First-principles data

PBEsol run on Mg2Si2PAs3 (C2) finished: atomic volume = 22.6 Å³ per atom
r2SCAN run on tetragonal As1 Nb1 (I4₁md, No. 109), ε_biax = +1.2% in the (100) plane (remark: without LO-TO splitting) finished: highest optical phonon frequency at Γ = 264 cm⁻¹ [lab value: unstrained As1 Nb1 (body-centred tetragonal, non-centrosymmetric (C4v), I41md): highest zone-centre phonon 275 cm⁻¹ (single crystal, 300 K, Raman spectroscopy)]
PET-MAD-S 1.6 (machine-learned potential) run on tetragonal P1 Sn1 Sr4 (P4/mmm, No. 123) finished: elastic stiffness coefficient c44 = 6.53 GPa, Voigt-Reuss-Hill Poisson ratio ν_VRH = 0.318, polycrystalline longitudinal sound velocity = 3.515 km/s, polycrystalline shear wave velocity = 1.816 km/s, Debye temperature derived from elastic moduli = 181.8 K
r2SCAN run on tetragonal As2 In4 N1 Sb1 (I-4, No. 82) finished: lowest optical-branch frequency at the BZ center (negative for an imaginary mode) = 52.85 cm⁻¹
r2SCAN+rVV10 run on hexagonal In1 Pt1 Ti1 (P6₃/mmc, No. 194) finished: atomic volume = 17.1 Å³ per atom
MACE-MPA-0 (machine-learned potential) run on Ca2TiO4 (I4/mmm) finished: atomic volume = 12.7 Å³ per atom
r2SCAN+D3(BJ) run on triclinic Ag1 Al2 C2 Cl8 Cu1 O2 (P1, No. 1), +1.5% uniaxial deformation along [010], cell otherwise fixed (remark: without LO-TO splitting) finished: highest optical phonon frequency at Γ = 2199 cm⁻¹
r2SCAN run on tetragonal Au1 Br2 Cs3 (I4/mmm, No. 139) finished: formation energy from the elements = -1.51 eV per atom
r2SCAN run on tetragonal Mo1 O4 Sr1 (I4₁/amd, No. 141) finished: atomic volume = 16.8 Å³ per atom [lab value: Mo1 O4 Sr1 (I41/a): volume 14.71 Å³/atom (diffraction)]
r2SCAN run on tetragonal Hg1 Se1 (P4₂/mnm, No. 136) finished: atomic volume = 31.1 Å³ per atom [lab value: Hg1 Se1 (F-43m): volume 28.07 Å³/atom (diffraction)]
PBEsol run on monoclinic Mg1 O8 P2 Pb1 (C2/m, No. 12) (remark: doubtful) finished: static k value = 10.0
PET-OMat-S (machine-learned potential) run on monoclinic Cd1 S1 Se1 Te1 Zn2 (Cm, No. 8) finished: lowest optical-branch frequency at the BZ center (negative for an imaginary mode) = 29.64 cm⁻¹
HSE06+BSE run on Ba2GdSbO6 (Fm-3m) (remark: doubtful) finished: ground-state direct-exciton binding energy = 0.711 eV, index of refraction at 589 nm (excitons included) = 2.042
r2SCAN run on tetragonal Ga1 Pt1 Si1 (P4/nmm, No. 129) finished: phonon contribution to the basal-plane electrical resistivity at 300 K = 16.53 μΩ-cm, c-axis electron-phonon resistivity at 300 K = 22.65 μΩ-cm, electron-phonon interaction constant lambda = 0.682, conduction-electron mean free path at 300 K = 6.992 nm
r2SCAN+SOC run on tetragonal Au2 In3 Sn1 (P-4m2, No. 115) finished: atomic volume = 23.8 Å³ per atom
r2SCAN run on cubic Al6 B1 Ga1 N8 (F-43m, No. 216), under 1.5 GPa pressure finished: cell parameter a = 8.591 Å, mass density = 3.714 g cm⁻³, mean NN distance = 1.804 Å, min. Ga–1NN distance = 1.899 Å, longest Ga bond length in the first coordination shell = 1.899 Å, ΔV/V0 = -0.668 %